Computed values

rock-salt SrSe(110) surface (Fm3̄m), film thickness 15.4 Å by GLLB-SC => calculated Eg 4.03 eV [experiment: bulk SrSe (NaCl type, Fm-3m): optical gap 3.73 eV (300 K, absorption edge)]
cristobalite-type GeO₂ (P4₁2₁2) by hybrid DFT (HSE06) => calculated Eg 5.12 eV [experiment: GeO2 (amorphous): optical gap 5.63 eV]
IrRu3 (Imm2) by DFT (LDA) => calculated Eg 0.00 eV
ordered Mg₀.₅Zn₀.₅O(112̄0) surface (P3m1), film thickness 8.2 Å by hybrid DFT (HSE06) => calculated Eg 3.80 eV [experiment: Mg0.5Zn0.5O (alloy, P63mc): band gap 4.5 eV (film)]